{"formula": "tetragonal Ti₂HgN₂", "sg": "P4mm", "xc": "MACE-MPA-0 (machine-learned potential)", "lowest optical phonon at the zone centre (negative if imaginary) [cm⁻¹]": -29.17}
{"formula": "hexagonal KLiTe₂", "sg": "P6₃/mmc", "case": "under 3 GPa pressure", "xc": "DFT-PBEsol", "lowest optical phonon at the zone centre (negative if imaginary) [cm⁻¹]": -37.18}
{"formula": "hexagonal MgZnNF", "sg": "P6̄m2", "case": "(0001) biaxial strain, ε = -3%", "xc": "DFT-PBE", "lowest optical phonon at the zone centre (negative if imaginary) [cm⁻¹]": 130.7}
{"formula": "hcp Zn", "sg": "P63/mmc", "case": "+2% uniaxial strain along [0001], other dimensions held", "xc": "PET-OMat-S (machine-learned potential)", "remark": "doubtful: it relaxed to a cell whose proportions differ from the given one's by over 8%", "lowest optical phonon at the zone centre (negative if imaginary) [cm⁻¹]": 54.49}
{"formula": "trigonal Li₂H", "sg": "P3̄m1", "xc": "DFT (LDA)", "lowest optical phonon at the zone centre (negative if imaginary) [cm⁻¹]": 221.6}
{"formula": "CuPt-ordered InGaP2", "sg": "R3m", "xc": "revPBE+D3(BJ)", "lowest optical phonon at the zone centre (negative if imaginary) [cm⁻¹]": 58.36}
{"formula": "Ga₂TeSe", "case": "free-standing 2D crystal", "xc": "DFT-r2SCAN", "lowest optical phonon at the zone centre (negative if imaginary) [cm⁻¹]": 56.85}
{"formula": "orthorhombic MgCdZn₂O₄", "sg": "Amm2", "case": "[010] axis strained uniaxially by +1.6%", "xc": "PET-OMat-S (machine-learned potential)", "lowest optical phonon at the zone centre (negative if imaginary) [cm⁻¹]": 55.27}
{"formula": "trigonal Hg₆SSe₂Te₃", "sg": "P3m1", "xc": "Stillinger-Weber (force field)", "lowest optical phonon at the zone centre (negative if imaginary) [cm⁻¹]": 19.68}
{"formula": "cubic HoNiSb", "sg": "F4̄3m", "xc": "DFT-PBEsol", "lowest optical phonon at the zone centre (negative if imaginary) [cm⁻¹]": 152.1}
{"formula": "2H-copper gallium oxide", "case": "(0001) biaxial strain, ε = -0.8%", "xc": "MACE-MPA-0+D3(BJ) (machine-learned potential)", "lowest optical phonon at the zone centre (negative if imaginary) [cm⁻¹]": 50.09}
{"formula": "rhombohedral ZrSSe", "sg": "R3m", "xc": "PBE+D3(BJ)", "lowest optical phonon at the zone centre (negative if imaginary) [cm⁻¹]": 99.42}
{"formula": "tetragonal Mg₂CdZnO₄", "sg": "P4/mmm", "case": "(001) biaxial strain, ε = +3%", "xc": "DFT-PBEsol", "lowest optical phonon at the zone centre (negative if imaginary) [cm⁻¹]": -37.76}
{"formula": "HfSiO4", "sg": "F-43m", "observed": "HfSiO4 (phase not stated): electronic permittivity = 3.8", "xc": "DFT-PBEsol", "lowest optical phonon at the zone centre (negative if imaginary) [cm⁻¹]": 54.29, "mean electronic relative permittivity": 2.243, "long-wavelength refractive index (mean over directions)": 1.498, "birefringence (extraordinary less ordinary index)": 0.000}
{"formula": "W2O3Se3", "sg": "Cmm2", "xc": "PET-MAD-S 1.6 (machine-learned potential)", "lowest optical phonon at the zone centre (negative if imaginary) [cm⁻¹]": -65.05}
{"formula": "rutile germanium dioxide", "case": "(001) biaxial strain, ε = -1.5%", "observed": "unstrained GeO2 (P42/mnm): electronic permittivity = 4.4 (along c); unstrained GeO2 (tetragonal, rutile, P42/mnm): refractive index = 2.05", "xc": "DFT-PBE", "lowest optical phonon at the zone centre (negative if imaginary) [cm⁻¹]": 148.1, "mean electronic relative permittivity": 4.496, "long-wavelength refractive index (mean over directions)": 2.120}
{"formula": "monoclinic In₂GaAlSb₄", "sg": "Cm", "xc": "PET-MAD-S 1.6+D3(BJ) (machine-learned potential)", "lowest optical phonon at the zone centre (negative if imaginary) [cm⁻¹]": 36.57}
{"formula": "trigonal tellurium", "case": "(0001) biaxial strain, ε = -1.6%", "xc": "PBE+D3", "lowest optical phonon at the zone centre (negative if imaginary) [cm⁻¹]": 62.23}
{"formula": "orthorhombic Sn₂GeSiO₈", "sg": "Cmm2", "xc": "MACE-MPA-0 (machine-learned potential)", "lowest optical phonon at the zone centre (negative if imaginary) [cm⁻¹]": 144.9}
{"formula": "rhombohedral BiSbI₆", "sg": "R3", "xc": "PET-MAD-S 1.6+D3(BJ) (machine-learned potential)", "lowest optical phonon at the zone centre (negative if imaginary) [cm⁻¹]": 38.31}
{"formula": "orthorhombic In₃Ga₂AlSb₆", "sg": "C222", "xc": "DFT-PBEsol", "lowest optical phonon at the zone centre (negative if imaginary) [cm⁻¹]": 42.04}
{"formula": "tetragonal Ba₂HfPbO₆", "sg": "P4/mmm", "xc": "SevenNet-0 (machine-learned potential)", "lowest optical phonon at the zone centre (negative if imaginary) [cm⁻¹]": 69.21}
{"formula": "tetragonal RbSn₂PCl₆", "sg": "P4/mmm", "xc": "PET-OMat-S (machine-learned potential)", "lowest optical phonon at the zone centre (negative if imaginary) [cm⁻¹]": 32.38}
{"formula": "tetragonal strontium titanate", "sg": "I4/mcm", "xc": "DFT-PBE", "remark": "doubtful", "lowest optical phonon at the zone centre (negative if imaginary) [cm⁻¹]": -141.3}
{"formula": "cubic Li₂LaGa", "sg": "Fm3̄m", "xc": "DFT-PBE", "lowest optical phonon at the zone centre (negative if imaginary) [cm⁻¹]": 88.12}
{"formula": "SnO (tin monoxide)", "case": "free-standing 2D crystal", "xc": "DFT-PBE", "lowest optical phonon at the zone centre (negative if imaginary) [cm⁻¹]": 103.5}
{"formula": "tetragonal SnSi₄C₅", "sg": "I4̄", "xc": "PET-OMat-S (machine-learned potential)", "lowest optical phonon at the zone centre (negative if imaginary) [cm⁻¹]": 222.8}
{"formula": "trigonal VMo₃N₄", "sg": "P3̄m1", "xc": "MACE-MPA-0 (machine-learned potential)", "lowest optical phonon at the zone centre (negative if imaginary) [cm⁻¹]": 113.0}
{"formula": "ZnCd3Se2Te2", "sg": "P3m1", "xc": "DFT-PBE", "lowest optical phonon at the zone centre (negative if imaginary) [cm⁻¹]": 25.91}
{"formula": "rhombohedral GaAlO₃", "sg": "R32", "case": "under 7.5 GPa pressure", "xc": "PET-OMAD-S (machine-learned potential)", "lowest optical phonon at the zone centre (negative if imaginary) [cm⁻¹]": 200.8}
{"formula": "tetragonal Ni₂AlSb", "sg": "P4mm", "xc": "MACE-MPA-0 (machine-learned potential)", "lowest optical phonon at the zone centre (negative if imaginary) [cm⁻¹]": 69.75}
{"formula": "trigonal ScAl₃O₆", "sg": "P3̄m1", "xc": "DFT-PBE", "lowest optical phonon at the zone centre (negative if imaginary) [cm⁻¹]": 137.4, "mean electronic relative permittivity": 3.682}